According to r2SCAN-L, Sr₂LaTaO₆ in R3̄ has a volume of 15.3 Å3/atom. Experimentally, LiTaO3 (R3c) has a volume of 10.57 Å³/atom (293 K, diffraction). According to PET-OMat-S (machine-learned potential), ferroelectric lithium tantalate in R3c has a volume of 10.8 Å3/atom. According to r2SCAN, C14 Be2V in P63/mmc has an e-ph resistivity at 300 K (I ∥ ab) of 33.12 micro-ohm cm, a phonon resistivity ρ_ph parallel to c at T = 300 K of 18.91 micro-ohm cm, an e-ph coupling constant of 0.176 and an electronic MFP λ_e (T = 300 K) of 8.688 nm. According to PET-OMAD-S (machine-learned potential), Sc₄S₂TeSeH₄ in C2/m has a lowest q = 0 optical phonon frequency ν_opt (minus sign if imaginary) of 61.51 cm-1. At the HSE06 level, ScTiZn4Al2 in P4/mmm shows a calculated bandgap of 0.00 eV. According to PBEsol, InPt₂Si₂ in C2/m has a lowest q = 0 optical phonon frequency ν_opt (minus sign if imaginary) of 56.67 cm-1. According to MACE-MPA-0 (machine-learned potential), HfAgGa₂ in P4/mmm (remark: without LO-TO splitting) has a highest Γ-point phonon frequency of 167 cm-1. According to HSE06, CuZnAs in P6₃mc (remark: without LO-TO splitting) has a highest Γ-point phonon frequency of 231 cm-1. According to PBEsol, MAX-phase V₂CGe (shear strain of +2.25% between the [11̄00] and [112̄0] directions) has a density of states within about 0.2 eV of the Fermi energy of 0.652 states/eV per atom, a strain energy E_s of 1.820 meV per atom and a shearing stress (τ) of 2.195 GPa. According to HSE06, Sr₈RuRh₃ in Pm3̄m has a calculated bandgap of 0.00 eV. According to r2SCAN, Sr₂HfS₄ in I4/mmm has a m_h* (harmonic average over directions) of 0.797 m₀. According to PBEsol, Li₂GeSSe₂ in Cmc2₁ has a calculated direct band gap of 1.884 eV. According to PBEsol, AgAl₃As₂Te₂ in P4̄m2 has a volume of 26.2 Å3/atom. According to PBEsol, MgZrIrGa in F-43m has an E_form of -0.58 eV atom⁻¹. As measured, AgCNS (C2/c) has a band gap of 3.4 eV (powder, nanostructure, diffuse reflectance). According to PBEsol, AgCNS in R3m (+1% uniaxial strain along [1-100]) has a calculated bandgap of 2.11 eV. According to PBEsol, Bi2TaNbO8 in P2 has an E_form of -2.23 eV atom⁻¹. At the r2SCAN level, YSc₂InN₄ in Cmmm (under biaxial strain of +1% in the (001) plane) shows a maximum distance from Sc to its first-shell neighbors of 2.368 Å and a lattice strain Δd/d_0 of the (001) planes of -0.507 %. According to r2SCAN, La₂RuCuC in P4/mmm has a density of states within about 0.2 eV of the Fermi energy of 0.504 states/eV per atom, an orientationally averaged unscreened plasma frequency of 4.306 eV, a ħω_p,ab of 3.722 eV, an intraband plasma energy for polarisation parallel to the c axis of 5.283 eV, a ρ_0λ averaged over transport directions of 15.49 10⁻¹⁶ Ω m² and a basal-plane resistivity scaling figure of merit (ρ_0λ) of 19.48 10⁻¹⁶ Ω m². According to PBEsol, InGaAl₂P₄ in Cm (under biaxial strain of -3% in the (001) plane) (remark: without LO-TO splitting) has a highest Γ-point phonon frequency of 462 cm-1. At the r2SCAN level, Pt₃ZnGa₂ in P4/mmm shows a volume of 14.6 Å3/atom. At the AM05 level, La5YAu4Cd2 in I4mm shows a density of states within about 0.4 eV of the Fermi energy of 0.964 states/eV per atom. According to PBEsol, ordered Cu₃In₀.₅Al₀.₅ in P6̄m2 has a density of states within about 0.2 eV of the Fermi energy of 0.321 states/eV per atom. According to r2SCAN, BaMgPd₂Zn₂ in P3̄m1 (under biaxial strain of -0.5% in the (112̄0) plane) (remark: without LO-TO splitting) has a highest Γ-point phonon frequency of 241 cm-1. At the PBEsol level, Sr₂LuFeO₆ in Fm3̄m (remark: not the ground state; without LO-TO splitting) shows a highest Γ-point phonon frequency of 775 cm-1.